Simulation summary

AuRhCu2 in P4/mmm, No. 123 by PBEsol -> atomic volume 13 Å³/atom
L21 TiCu2Al by r2SCAN -> atomic volume 13 Å³/atom [observed: volume = 13.66 Å³/atom (diffraction)]
HfNb2Si2C5 in R3m by HSE06 -> atomic volume 13 Å³/atom
CoNi2Ru in I4/mmm, No. 139 by HSE06 -> atomic volume 11 Å³/atom
La2InGa3Al4 in Amm2, No. 38, uniaxial strain ε = +0.8% along [001] by SevenNet-l3i5 (machine-learned potential) -> atomic volume 22 Å³/atom
Rb3WO3F3 in R3, No. 146 by mBEEF -> atomic volume 20 Å³/atom
CdIn2O4 in P-42m by PBEsol -> atomic volume 17 Å³/atom [observed: CdIn2O4 (Fd-3m): volume = 13.75 Å³/atom (diffraction)]
Zr3B4 in Immm by r2SCAN -> atomic volume 12 Å³/atom